Benchmark for C7N2S2F5 (C2/c)

Volume. Calculations give 13.27 Å³/atom with r²SCAN+D4 and 12.93 Å³/atom with r²SCAN+rVV10. Experiment gives 13.47 Å³/atom (90 K, diffraction) and 13.67 Å³/atom (180 K, diffraction).